DFT results

## CdHg$_{2}$Zn$_{2}$S$_{5}$ (No. 44), +1.5% (010) biaxial strain
PBE+D3(BJ) results
mean electron effective mass: 0.08 m_e

## ThHg$_{2}$ (No. 194)
r²SCAN results
lattice constant a: 4.857 Å
lattice constant c: 7.599 Å
density: 13.55 g/cm³
mean distance to the nearest neighbour: 2.993 Å
shortest distance from Hg to its first shell of neighbours: 2.883 Å
longest distance from Hg to its first shell of neighbours: 3.586 Å
measured: a = 4.822, c = 7.438 Å (diffraction)

## C (No. 166), +2.4% (0001) biaxial strain
rev-vdW-DF2 results
volume: 9.5 Å³/atom
measured: unstrained C (Fd-3m): volume = 5.67 Å³/atom (313 K, diffraction)

## rhombohedral Fe2BiAlO6 (R3, rhombohedral), -1.5% strain applied along the [0001] axis
GGA-PBEsol results
mean transverse strain: 0.393 %

## β-GaSe
PBE+D3(BJ) results
volume: 24.5 Å³/atom
measured: volume = 24.24 Å³/atom (diffraction)

## Na$_{5}$MnO$_{4}$ (No. 31), spin polarization neglected
GGA-PBE results
energy relative to the ferromagnetic start: 1669 meV per Mn atom

## TiSiC$_{2}$ (No. 156), at a pressure of 12 GPa
GGA-PBEsol results
remark: doubtful
hole mass (harmonic mean over directions): 1.432 m_e

## beta-ZnP$_{2}$O$_{6}$, under uniaxial strain of +1% in the [010] direction
GGA-PBEsol results
calculated band gap: 4.82 eV

## VSn$_{3}$S$_{8}$, 2D sheet
LDA results
density of states within about 0.2 eV of the Fermi level: 0.380 states/eV per atom
spin polarisation near the Fermi level: 72.26 %
largest spin moment on one atom: 0.709 μB

## TiNb$_{2}$MoCo$_{8}$ (No. 115), -2% (100) biaxial strain
PET-OMat-S (machine-learned potential) results
volume: 12.1 Å³/atom

## antifluorite Mg2Ge (Fm-3m), at 0.5 GPa
LDA results
remark: doubtful: the gap is so narrow that the bands may be crossed or inverted
calculated band gap: 0.12 eV
measured: Mg2Ge (antifluorite, Fm-3m) at ambient pressure: band gap = 0.54 eV (298 K)

## SnGe$_{2}$Te$_{3}$ (No. 71)
HSE06 results
calculated smallest direct gap: 0.179 eV

## MnFe$_{2}$ (No. 69)
MEAM (force field) results
volume: 11.9 Å³/atom

## CaCd2P2 (P-3m1), +0.8% uniaxial strain along [11-20]
MACE-MPA-0 (machine-learned potential) results
energy relative to the unstrained cell: 0.371 meV/atom
uniaxial stress, positive in tension: 0.644 GPa

## BaCuF$_{4}$ (No. 36), under uniaxial strain of -3% in the [001] direction
r²SCAN results
remark: doubtful: this method may have relaxed the cell to another structure than the given one
density of states within about 0.4 eV of the Fermi level: 0.275 states/eV per atom
energy relative to the unstrained cell: 3.435 meV/atom
uniaxial stress, positive in tension: -2.706 GPa

## HfTi$_{2}$MoSi$_{4}$ (No. 25)
r²SCAN results
density of states within about 0.2 eV of the Fermi level: 0.496 states/eV per atom

## MoO$_{2}$Br$_{2}$ (No. 9), under +1.5% shear between [001] and [010]
HSE06@PBE results
calculated smallest direct gap: 2.313 eV

## cinnabar-type HgSe, +1.5% (10$\bar{1}$0) biaxial strain
GW (G₀W₀@PBE) results
calculated smallest direct gap: 1.129 eV
measured: unstrained HgSe (F-43m): band gap = 0.0 eV (zero-gap material)

## CsCo$_{2}$Ta$_{3}$O$_{10}$ (No. 123)
PBE+U results
largest spin moment on one atom: 2.740 μB

## monoclinic HfO2 (P21/c)
HSE06 results
calculated band gap: 5.58 eV
measured: band gap = 5.9 eV

## NbTiCSi (No. 123)
GGA-PBEsol results
density of states within about 0.2 eV of the Fermi level: 0.447 states/eV per atom
mean Fermi velocity: 4.803 10⁵ m/s

## Rb5CuSe3 (P-62m)
GGA-PBE results
density: 3.244 g/cm³
mean distance to the nearest neighbour: 3.003 Å
lattice constant a: 9.105 Å
lattice constant c: 5.189 Å
mean distance from the Cu site to its 3 nearest neighbours: 2.447 Å

## W$_{2}$NbCN$_{2}$ (No. 8), Cm configuration, 67% heteroatomic pairs
PET-OMat-S (machine-learned potential) results
transverse speed of sound in a polycrystal: 3.305 km/s
elastic Debye temperature: 490.1 K

## rock-salt SnSb (Fm-3m)
r²SCAN results
remark: without LO-TO splitting
highest zone-center phonon frequency: 70 cm-1